Simulation summary

Formula, Space group, System, Functional, Remark, Magnetic moment per atom [Bohr magnetons per atom], measured
Fe2SeTe, P-6m2, -, GGA-PBE, -, 1.11, -
Na₂Mn₂F₇, Imm2, -, PBE+U, -, 0.82, -
FePd, Pm-3m, -, revTPSS, not the ground state, 1.71, "Fe0.5Pd0.5 (alloy, Fm-3m): saturation moment per atom 1.586 μB"
MnPd₂Ni, Pmm2, -, GGA-PBEsol, -, 1.11, -
VFeCoGe, F-43m, "-2.25% uniaxial strain along [111], other dimensions held", LDA, -, 0.48, "unstrained VFeCoGe (alloy, Im-3m): saturation moment per atom 0.4481 μB (100 K, magnetization isotherm to 3 T)"
CdFeO₂, Pmmm, -, GGA-PBEsol, -, 0.00, -
P3-type NaVS₂, -, -, LDA, -, 0.50, -
MnFe2Pt4Ni5, Pmmm, -, LDA, -, 1.14, -
FeCoNi2B2, Fmm2, -, GGA-PBE, -, 0.46, -
MnCl₂, R3̄m, lattice parameters set to CoCl₂ values, LDA, -, 1.67, -
CrNbTe₄, P2/m, -, rev-vdW-DF2, -, 0.39, -
MgFe₂B₂, I4/mmm, lattice parameters set to LuFe₂B₂ values, LDA (VWN), -, 0.49, -
YRu₃SnSi, P6̄m2, +3.6% equibiaxial strain in (0001), GGA-PBEsol, -, 0.00, -
VSnS4, -, "sheet, -0.75% biaxial strain in its plane", GGA-PBE, -, 0.13, -
VNbS₄, P6̄m2, -, LDA, -, 0.06, -
CdMn2ZnTe4, Pm, -, HSE06, -, 1.25, -
Cu3Au-type PtNi₃, -, -, GGA-PBE, -, 0.62, "saturation moment per atom 0.38 μB (Cu3Au type (L1_2), ordered, annealed, ordered; extrapolated to 0 K)"
Co₂ZnO₃, C2/m, "spin-polarized, FM", WC, -, 1.00, -
spinel ZnCr2S4, Fd-3m, -1.5% uniaxial strain along [001], GGA-PBEsol, -, 0.85, "unstrained ZnCr2S4 (Fd-3m): saturation moment per atom 0.8571 μB (single crystal, in a saturating field, 1.5 K, pulsed-field magnetisation)"
Li₆CoSb₂, P6̄2m, -, LDA, -, 0.11, -
Mn₂PdSSe₂, P3m1, -, GGA-PBE, -, 1.33, -
KGdSeTe, R3m, +0.75% equibiaxial strain in (0001), GGA-PBE, -, 1.75, -
BaVO3, Pm-3m, -, PBE+U, -, 0.20, -
Pb₄MoWCr₂O₁₂, I4/mmm, -, GGA-PBE, not the ground state; doubtful, 0.23, -